First-principles data

MgNb8O14 [Pbam] by r²SCAN -> rigidity modulus 90 GPa, Young's modulus 231 GPa
tetragonal Ta4Fe4Si7 [#139] by r²SCAN -> cell volume per atom 13.1 Å3/atom
tetragonal CdIn16Ge7Te32(1 0 0) slab [#82] by r²SCAN (remark: perhaps lowered by a distortion) -> surface energy σ 0.25 J m⁻²
NbCoRu [I4mm], (103) surface by r²SCAN -> surface energy σ 2.45 J m⁻²
La3Mg7Sn4 [C2/m], (100) surface by r²SCAN+rVV10 -> surface energy σ 1.00 J m⁻²
ZnInGaO4 [C2/m] by HSE -> calculated minimum direct energy gap 3.14 eV, calculated band gap with SOC 3.05 eV [observed: ZnInGaO4 (R-3m): band gap 3.27 eV (powder, optical gap); ZnInGaO4 (phase not stated): band gap 3.4 eV]
hexagonal VSi2 by r²SCAN -> enthalpy of formation -0.47 eV per atom [observed: formation enthalpy -125.6 kJ/mol (hexagonal)]
tetragonal CuGaSiSe4 [#82] by HSE -> calculated minimum direct energy gap 2.59 eV, calculated band gap with SOC 2.51 eV
monoclinic Li4PdCrO6(1 3 1) slab [#5] by r²SCAN+rVV10 -> surface energy σ 1.08 J m⁻²
cubic Mg3InN [#221] by r²SCAN+rVV10 -> bulk modulus K 78 GPa
trigonal Mg2ZnO3(10-12) slab [#164] by DD-RSH-CAM, as a correction to r²SCAN+rVV10 -> IP (DD-RSH-CAM) 7.07 eV, electron affinity (EA) from the DD-RSH-CAM hybrid functional 0.29 eV
Y2GaSe [P63/mmc], (20-21) surface by r²SCAN+rVV10 -> surface energy σ 0.77 J m⁻²
trigonal GdCuBr [#164] by r²SCAN+rVV10 -> enthalpy of formation -1.06 eV per atom
orthorhombic Hf3NbB4 [#38] by r²SCAN -> rigidity modulus 183 GPa, Young's modulus 428 GPa
tetragonal CsLiZnTe2 [#119] by an optimally tuned hybrid (PBE-based) -> tuned short-range Fock exchange fraction α 34.6 %, spread Ω of the Wannier function used in the optimal tuning 3.28 Å²
monoclinic La2FeCrO6 [#14] by r²SCAN+U (on a learned potential's structures, which DFT didn't relax again where its forces were small, with any size correction from that potential's own relaxations) -> 3D O vacancy migration barrier 0.89 eV
orthorhombic Ag2SnSe3 [#36], neutral V_{Ag} center by r²SCAN -> change in net magnetic moment per vacancy 0.00 Bohr magnetons
Cr2Rh3 [I4/mmm] by r²SCAN+rVV10 -> ρ 10.25 g cm⁻³, formation energy ΔEcp relative to the most competing phases 24 meV per atom, cohesive energy Ec 5.11 eV per atom, DOS at EF 1.01 per eV per atom
rhombohedral YScSe2 [#166] by r²SCANh -> ρ 5.51 g cm⁻³, formation energy ΔEcp relative to the most competing phases 29 meV per atom
scheelite ErVO4(2 1 1) slab by r²SCAN -> surface energy σ 1.07 J m⁻²
rhombohedral Sr4RuO6 [#167] by r²SCAN -> enthalpy of formation -2.58 eV per atom
Ti4C3P [R-3m], (01-18) surface by RPBE (remark: on (01−18), next to C and Ti) -> DFT-RPBE N2 dissociation barrier starting from the gas-phase molecule 2.43 eV, RPBE dissociative adsorption energy of N2 (adjacent fragments) 0.05 eV
maricite-type AgMgVO4(1 0 1) slab by the study of adsorption in HSE06 (starting from r²SCAN's structures) -> HSE06 adsorption energy of OH 1.37 eV
monoclinic Mg5ZnO6 [#12] by HSE -> calculated minimum direct energy gap 5.90 eV, ρ 4.18 g cm⁻³, formation energy ΔEcp relative to the most competing phases 19 meV per atom
monoclinic Tl2Ti4(NO4)(PO4)5 [#5] by HSE -> calculated band gap 3.95 eV
Zr4Co2Cd2In3 [Pbam] by r²SCAN -> rigidity modulus 43 GPa, Young's modulus 112 GPa
rhombohedral Ba3Mn2O8 [#166] by r²SCAN+U -> ρ 5.33 g cm⁻³, formation energy ΔEcp relative to the most competing phases 0 meV per atom [observed: density 5.25 g/cm³]
rhombohedral Mg2RhZn3 [#166] by r²SCAN -> enthalpy of formation -0.40 eV per atom
β-Ga2O3 [#12], N_{i} center by the study of a defect in DD-RSH-CAM (with r²SCAN's lattice and size correction) -> DD-RSH-CAM donor ionization energy 2.48 eV, defect acceptor ionization energy EA − EV from DD-RSH-CAM 5.49 eV, DD-RSH-CAM energy separation between the deepest defect level and the nearer of the VBM and CBM 2.67 eV
monoclinic YC [#12] by r²SCAN -> surface energy γ of the lowest-energy face in its most stable termination 0.75 J m⁻², work function of the most stable termination of the lowest-energy surface 3.57 eV
MgFeGaO4 [P4122], neutral O vacancy by r²SCAN+U -> change in net magnetic moment per vacancy 0.00 Bohr magnetons
triclinic Sr4Zr3TiO12(1 -1 2) slab [#2] by r²SCAN -> surface energy σ 1.28 J m⁻²